Co4IrTi (F-43m)
functional: r²SCAN
remark: doubtful
mean atomic volume: 12.1 Å3/atom

Al3RuZr2 (R-3m)
functional: HISS
mean atomic volume: 16.9 Å3/atom

Cd4SSe2Te (P-4m2)
functional: TASK
computed energy gap: 1.82 eV

Pt8W (I4/mmm)
functional: GFN1-xTB (tight binding)
Hill shear modulus: 25.87 GPa
Young's modulus (Voigt–Reuss–Hill average): 74.18 GPa
elastic stiffness constant C11: 209.1 GPa
elastic stiffness constant C12: 172.1 GPa
elastic stiffness constant C13: 176.7 GPa
elastic stiffness constant C33: 215.3 GPa

GaAl3BP5 (R3m), +2% biaxial strain in the (0001) plane
functional: r²SCAN
lowest zone-center optical phonon frequency (negative if imaginary): 71.07 cm-1

Be2CdS2Se (Imm2)
functional: vdW-DF3-opt2
computed smallest direct gap: 1.625 eV

CaO2 (Pna21)
functional: GGA-PBEsol
remark: without LO-TO splitting
maximum zone-center phonon frequency (no LO-TO splitting): 884 cm-1

VNbN2 (Pmm2)
functional: PET-MAD-S 1.6 (machine-learned potential)
mean atomic volume: 9.8 Å3/atom

In2CuCa (Cmcm)
functional: r²SCAN
a-axis lattice constant: 4.418 Å
cell length b: 10.79 Å
unit-cell parameter c: 7.431 Å
theoretical density: 6.252 g/cm3
average distance from each atom to its closest neighbor: 2.785 Å
minimum distance from In to its nearest neighbors: 2.698 Å
measured: a = 4.442, b = 10.68, c = 7.449 Å (diffraction, on the paper's own axes)

Cu2InSiS4 (I-42m)
functional: PET-MAD-S 1.6 (machine-learned potential)
E_f: -0.54 eV/atom

cubic SnBaO3 (Pm-3m)
functional: HSE
a-axis lattice constant: 4.121 Å
theoretical density: 7.211 g/cm3
average distance from each atom to its closest neighbor: 2.231 Å
mean nearest-neighbour (NN) distance of tin for a coordination number of 6: 2.061 Å
measured: a = 4.108 Å (cubic perovskite), density 7.24 g/cm³

Sc2CdSeTe3 (P1)
functional: vdW-DF2
speed of sound (shear waves, polycrystal): 1.393 km/s
Debye temperature derived from elastic moduli: 137.7 K

KCo2As2 (I4/mmm)
functional: r²SCAN
mean atomic volume: 19.1 Å3/atom

monoclinic BiBaO3 (C2/m), +1% biaxial strain parallel to (001)
functional: HSE12s
mean atomic volume: 16.4 Å3/atom
measured: unstrained BiBaO3 (C2/m): volume 16.35 Å³/atom (diffraction)

Hf3SSe3Te2 (P3m1)
functional: rVV10
E_f: -1.16 eV/atom

AsSeF (P2_1/m)
functional: HSE06+D3(BJ)
mean atomic volume: 20.5 Å3/atom